| formula | space group | system | functional | remark | result | experimental value |
|---|---|---|---|---|---|---|
| anti-K2NiF4-type Bi2Ca4O | - | V(Ca)^0 defect (14-fold site), 35-atom cell, μi = μi(pure element) | AM05 | doubtful: it includes the strain energy of another functional's geometry | ΔEf 3.32 eV | - |
| NaIrPb2O6 | R3 | In substituting for Pb (site 1 of 2), 1 in 6 | DFT-r2SCAN | - | unit-cell parameter a 5.596 Å; cell parameter along the c axis 14.86 Å; average of the 6 shortest interatomic distances from the doping site 2.225 Å; atomic volume change ΔΩ/Ω0 -1.186 % | - |
| rhombohedral GaTlF6 | R-3 | V(Tl)^0 defect, 32-atom cell, μi = μi(pure element) | SevenNet-0 (machine-learned potential) | - | ΔEf 9.00 eV | - |
| tetragonal GaRb4I5(100) surface | I4 | d_slab = 11.2 Å | WC | doubtful: it includes the strain energy of another functional's geometry | surface energy 0.13 J/m^2 | - |
| orthorhombic SnPb2S3(100) surface | Immm | d_slab = 8.3 Å | DFT-HSE06 | - | theoretical band gap Eg 1.72 eV | - |
| monoclinic NbTi2C(110) surface | C2/m | d_slab = 10.3 Å | DFT-HSE06 | doubtful: it includes the strain energy of another functional's geometry | surface energy 2.38 J/m^2 | - |
| rhombohedral Al5CuNi2(11-20) surface | R3m | d_slab = 4.2 Å | DFT-PBEsol | - | surface energy 1.52 J/m^2 | - |
| tetragonal Au2CaGe2 | I4/mmm | - | DFT-r2SCAN | - | unit-cell parameter a 4.452 Å; cell parameter along the c axis 10.32 Å | a = 4.43, c = 10.23 Å (diffraction) |
| tetragonal PtCo8 | I4/mmm | V(Co)^0 defect (next to 11 Co and 1 Pt), 27 atoms per supercell | DFT-r2SCAN | - | mean outward displacement of first-shell atoms from the defect site -0.003 Å; maximum displacement of a host atom from its unrelaxed position 0.089 Å | - |
| rhombohedral Cd6MgSe6Te | R3m | Mg(Cd)^0 defect (site 5 of 6), 42-atom cell, μi = μi(pure element) | DFT (LDA) | doubtful: it includes the strain energy of another functional's geometry | ΔEf -1.32 eV | - |
| orthorhombic Sb3Te4 | Cmmm | - | MVS | - | electronic density of states near the Fermi level (within about 0.4 eV) 0.352 states/eV per atom | - |
| Ag2CdSiSeTe3 | Cm | - | HISS+SOC | - | theoretical band gap Eg 1.27 eV | - |
| orthorhombic Al5NP3As(100) surface | Imm2 | d_slab = 7.5 Å | DFT-HSE06 | doubtful: it includes the strain energy of another functional's geometry | surface energy 0.86 J/m^2 | - |
| trigonal Ir3Si2(11-20) surface | P-3m1 | d_slab = 7.9 Å | DFT-PBEsol | - | surface energy 2.46 J/m^2 | - |
| rhombohedral LaNa3Cl6(11-20) surface | R-3 | d_slab = 10.5 Å | DFT-r2SCAN | - | IP 7.13 eV | - |
| tetragonal CuPt2(001) surface | I4/mmm | d_slab = 5.6 Å | r2SCAN+SOC | - | electron work function 5.71 eV | - |
| cubic VCa6O8 | Fm-3m | - | BLYP | - | electronic density of states near the Fermi level (within about 0.4 eV) 0.270 states/eV per atom; DOS spin polarization near EF 99.66 %; maximum local spin moment 0.940 Bohr magnetons | - |
| monoclinic GaIn6Te6Se | Cm | V(Te)^0 defect (site 4 of 6), 42 atoms per supercell | DFT-PBEsol | - | electronic density of states near the Fermi level (within about 0.4 eV) 0.372 states/eV per atom | - |
| NbPt2Al5 | Fmmm | - | DFT-r2SCAN | - | unit-cell parameter a 5.759 Å; b 5.762 Å; cell parameter along the c axis 14.75 Å; density ρ 8.386 g/cc; nearest-neighbor distance averaged over all atoms 2.594 Å; mean separation ⟨d⟩ between niobium and its 12 closest neighbors 2.862 Å | - |
| hexagonal NiCoLa | P-6m2 | Co(La)^0 defect, 24 atoms per supercell | DFT-r2SCAN | - | electronic density of states near the Fermi level (within about 0.4 eV) 0.901 states/eV per atom; DOS spin polarization near EF -44.57 %; M_tot per cell 14.94 Bohr magnetons; maximum local spin moment 2.061 Bohr magnetons | - |
| HfTiSi4 | F222 | - | DFT-PBEsol | - | elastic-constant Debye temperature TD 561.2 K | - |
| tetragonal PtTi | P4/mmm | V(Pt)^0 defect, 32-atom supercell, Ti-rich conditions | DFT-r2SCAN | - | ΔEf 1.47 eV | - |
| AlSiP3 | Pnma | (001) surface, 6.1 Å film | HSE12s | - | conduction band minimum below the vacuum level 3.78 eV | - |
| ZnAgAu2 | - | (110) slab, approximately 10 Å thick, with Cd on the outermost Ag sites | DFT-HSE06 | doubtful | electronic density of states near the Fermi level (within about 0.2 eV) 0.271 states/eV per atom | - |